Computed values

r²SCAN gives In₃Hg₂NiY₃ (P-62m) a per-atom electron population of the occupied Y(4d) states of 2.2, a centroid of the occupied Y 4d PDOS (EF = 0) of -2.13 eV, a per-atom electron population of the occupied Ni(3d) states of 8.9, a centroid of the occupied Ni 3d PDOS (EF = 0) of -1.71 eV, a per-atom electron population of the occupied Hg(5d) states of 9.8 and a centroid of the occupied Hg 5d PDOS (EF = 0) of -8.03 eV. r²SCAN predicts that TmPtSn (P-62m) has a product of resistivity and electron mean free path along the least favourable axis of 48.3 ×10⁻¹⁶ Ω m². r2SCAN+U predicts that Ni₅P₄O₁₆ (P-1) has a net spin moment of 0.0 μB/atom. HSE predicts that MgAl2S4 (R-3m) has a calculated minimum vertical gap between the valence and conduction bands of 3.17 eV and a calculated energy gap including spin-orbit interaction of 2.95 eV. In experiments on MgAl2S4 (Pnma), the band gap is 4.14 eV (single crystal, 300 K, optical energy gap) and the optical gap is 4.33 eV (at 13 K, by optical absorption, on a single crystal).